Computed values

Crystal, Symmetry, Case, Method, Volume [Å^3/atom], observed
ScU3Cu8Si8, I4mm, +4.5% biaxial strain in the (001) plane, MACE-MPA-0 (machine-learned potential), 16.1, -
C4N5Se3, P-1, at 4.5 GPa, r2SCAN+D3(BJ), 12.5, -
TaPd6Zn, P4/mmm, at 12 GPa, HSE12s, 14.1, -
c-Hf3N4, -, -1.2% uniaxial strain along [111], PBEsol, 10.5, unstrained Hf3N4 (I-43d): volume 10.75 Å³/atom (diffraction)
InSnBi, Pnma, -, PBEsol, 28.3, -
VPt, Pm-3m, -, WC, 14.8, VPt (P4/mmm): volume 14.08 Å³/atom (diffraction)
RbAu3S2, C2/m, -, PBEsol, 27.0, -
Mg2Pb3Se3S2, Imm2, +1.5% uniaxial strain along [100], r2SCAN, 25.2, -
Co2B, I4/mcm, -1.2% biaxial strain in the (001) plane, PBEsol, 8.3, unstrained Co2B (I4/mcm): volume 8.85 Å³/atom (diffraction)
ordered In0.5Al0.5P0.5As0.5, I41md, -, MS-PBEl, 20.0, -
CrAg3, I4/mmm, -, PBEsol, 16.3, -
Cu4CoAl5, P4/mmm, -, r2SCAN, 12.6, -